Calculated properties

## stannite Ag2CdSnS4, P_S, 1 in 16
HSE06 results
calculated widest gap near the Fermi level: 0.782 eV
calculated gap between filled and empty levels: 0.000 eV

## In7AlP8 in Fmm2
r2SCAN+D4 results
calculated widest gap near the Fermi level: 1.385 eV
calculated gap between filled and empty levels: 1.385 eV

## KBa4Bi3O in Fmmm, Y_Ba, 1 in 16
HSE06 results
calculated widest gap near the Fermi level: 0.885 eV

## Pb2SnSe2Te in P3m1, Cu_Sn, 1 in 4
r2SCAN results
calculated widest gap near the Fermi level: 0.364 eV
calculated gap between filled and empty levels: 0.000 eV

## Pb2HgS2I2 in C2/m, neutral V_Pb, 35-atom cell
r2SCAN results
calculated widest gap near the Fermi level: 2.217 eV
calculated gap between filled and empty levels: 0.000 eV

## ZnIn6SiN8 in P-42m
HISS results
calculated widest gap near the Fermi level: 1.637 eV
calculated gap between filled and empty levels: 1.637 eV

## Sc4AlN5 in I4/m
HSE06 results
calculated widest gap near the Fermi level: 1.303 eV
calculated gap between filled and empty levels: 1.303 eV

## HfV2WO10 in P4, Nb_V, 1 in 4
HSE06 results
calculated widest gap near the Fermi level: 2.407 eV
calculated gap between filled and empty levels: 2.407 eV

## paraguanajuatite (bismuth(III) selenide)
r2SCANh+SOC results
calculated widest gap near the Fermi level: 0.252 eV
calculated gap between filled and empty levels: 0.252 eV
observed: band gap 0.28 eV (tetradymite type)

## rock-salt ZnO in Fm-3m, Ca substituting for Zn, 6.25% Ca
HSE06 results
calculated widest gap near the Fermi level: 2.756 eV
calculated gap between filled and empty levels: 2.756 eV
observed: undoped ZnO (phase not stated): band gap 3.44 eV (direct, extrapolated to 0 K)

## Zn8S3Te5 in Pm, neutral V_Zn (site 1 of 8), 32-atom cell
LDA results
calculated widest gap near the Fermi level: 0.826 eV
calculated gap between filled and empty levels: 0.000 eV

## Cs2PbZn2S4 in C2/m, Cl_S (3-fold site), 1 in 12
PBEsol results
calculated widest gap near the Fermi level: 1.122 eV
calculated gap between filled and empty levels: 0.000 eV

## RbAgF2 in R-3m
HSE06 results
calculated widest gap near the Fermi level: 4.213 eV
calculated gap between filled and empty levels: 4.213 eV

## ilmenite-type zinc metastannate in R-3, Ca_Zn, 1 in 8
r2SCAN-L results
calculated widest gap near the Fermi level: 2.044 eV
calculated gap between filled and empty levels: 2.044 eV
observed: undoped ZnSnO3 (R-3): band gap 3.7 eV (powder, optical absorption)

## Sc4Al3N7 in Cm, C substituting for N (site 4 of 7), 1 in 21
HSE06 results
calculated widest gap near the Fermi level: 1.190 eV
calculated gap between filled and empty levels: 0.000 eV

## Pb4Cd3SeTe6 in P-1
HSE06 results
calculated widest gap near the Fermi level: 0.608 eV
calculated gap between filled and empty levels: 0.608 eV

## CaTiGeO5 in C2/c, Ga substituting for Ge, 1 in 4
HSE06 results
calculated widest gap near the Fermi level: 3.419 eV
calculated gap between filled and empty levels: 0.081 eV
net spin moment of the cell: 1 μB
largest spin moment on one atom: 0.337 μB

## rhodium(III) bromide, S_Br in a sheet, 1 in 24
r2SCAN results
calculated widest gap near the Fermi level: 0.989 eV
calculated gap between filled and empty levels: 0.989 eV

## Cs2Li3At5 in C2/m, Mn_Li (6-fold site), 1 in 9
r2SCAN results
calculated widest gap near the Fermi level: 2.179 eV
calculated gap between filled and empty levels: 0.849 eV

## tetragonal germania, Se_Ge, 6.25% Se
GW (G0W0@r2SCAN) results
calculated widest gap near the Fermi level: 3.366 eV
calculated gap between filled and empty levels: 3.366 eV
observed: undoped GeO2 (rutile, P42/mnm): band gap 4.6 eV (single crystal, spectroscopic ellipsometry)

## Ca4SnTe5 in I4/mmm, Sr substituting for Ca (site 1 of 2), 5% Sr
PBEsol results
calculated widest gap near the Fermi level: 0.665 eV
calculated gap between filled and empty levels: 0.665 eV

## Cs2Ag2ZrS3Se in P1, Bi_S (site 1 of 3), 1 in 12
B1WC results
calculated widest gap near the Fermi level: 1.398 eV
calculated gap between filled and empty levels: 1.398 eV
net spin moment of the cell: 1 μB
largest spin moment on one atom: 0.326 μB

## Pb5SSe3Te in I4mm
HSE06 results
calculated widest gap near the Fermi level: 0.925 eV
calculated gap between filled and empty levels: 0.925 eV

## BePbZn6S8 in Cm
PBE0 results
calculated widest gap near the Fermi level: 2.221 eV
calculated gap between filled and empty levels: 2.221 eV